Calculated properties

formula; space group; case; functional; mean atomic volume [Å3/atom]; experiment
orthorhombic CaZnGa; Imm2; -; DFT-PBEsol; 20.1; -
monoclinic Cs2SnBiAs; C2/m; -; DFT-r2SCAN; 45.3; -
rhombohedral ordered Rb0.5K0.5Au; R-3m; -; DFT-r2SCAN; 39.4; -
tetragonal Tl2SrCl4; P4/mmm; -; r2SCAN+rVV10; 27.6; -
tetragonal BaCuBiAs; I4/mmm; -; r2SCAN+rVV10; 27.2; -
Y2ScS2; I4/mmm; -; DFT-r2SCAN; 22.6; -
cubic PtSi2; Fm-3m; -; DFT-r2SCAN; 16.0; -
LaOsPtSi2; I-4m2; -; r2SCAN+rVV10; 17.7; -
K3NaAu2As2; P21/m; -; r2SCAN+rVV10; 27.1; -
trigonal GaSeCl; P3m1; -; DFT-r2SCAN; 26.9; -
monoclinic Na2Cd2TeO6; C2/m; -; r2SCAN+rVV10; 13.4; -
Ba2CuO2Br; R-3m; -; optB86b-vdW; 25.7; volume 25.94 Å³/atom (diffraction)
Y3Pd20Si6; Fm-3m; -; DFT-r2SCAN; 15.7; -
Zr3B2C2; R-3m; -; DFT-r2SCAN; 11.9; -
monoclinic LiCu2(BF4)F4; P2_1/c; -; r2SCAN+rVV10; 10.8; -
cubic Li2AuGe; F-43m; -; DFT-PBEsol; 14.5; volume 14.68 Å³/atom (diffraction)
orthorhombic PON; Ima2; -; DFT-PBEsol; 13.5; -
Cs2LiH3; P4/mmm; -; DFT-r2SCAN; 23.1; -
TlFeSe2; I-42d; -; DFT-r2SCAN; 28.3; TlFeSe2 (C2/m): volume 25.75 Å³/atom (diffraction)
rhombohedral Sr2Mg14Ga3; R-3m; -; DFT-PBEsol; 23.3; -
monoclinic NaAu5Ga3; C2; -; DFT-r2SCAN; 21.4; -
tetragonal La2Ni2CuBi4; P4mm; spin-unpolarized; r2SCAN+rVV10; 24.1; -
monoclinic ordered LiBTe0.5Se1.5; C2; -; DFT-r2SCAN; 19.1; -
Ca2Pd; Pnma; -; DFT-PBEsol; 26.1; -